Calculated properties

Cd12Ge17B8O58 (P-4, tetragonal) was studied in rev-vdW-DF2, where its unit cell dimension a equals 15.039 angstrom and its c lattice constant equals 4.733 angstrom. In the lab, Cd12Ge17B8O58 (P-4) shows a = 14.928, c = 4.697 Å (293 K, diffraction).

Bi2Ge3O9 (P63/m, hexagonal) was studied in PBE, where its unit cell dimension a equals 7.098 angstrom and its c lattice constant equals 10.199 angstrom. Measurements on it find a = 7.006, c = 9.786 Å (diffraction).

Within r²SCAN+D4, BiMn2O5 (Pbam) is found to have a unit cell dimension a of 7.499 angstrom, a b of 8.536 angstrom and a c lattice constant of 5.723 angstrom. In experiments on it, a = 7.53, b = 8.528, c = 5.754 Å (orthorhombic Pbam, phase P1 (magnetic ground state), 10 K, synchrotron powder XRD, on the paper's own axes).

In3Ce (Pm-3m, cubic) was studied in r²SCAN, where its unit cell dimension a equals 4.697 angstrom. In the lab, it shows a = 4.689 Å.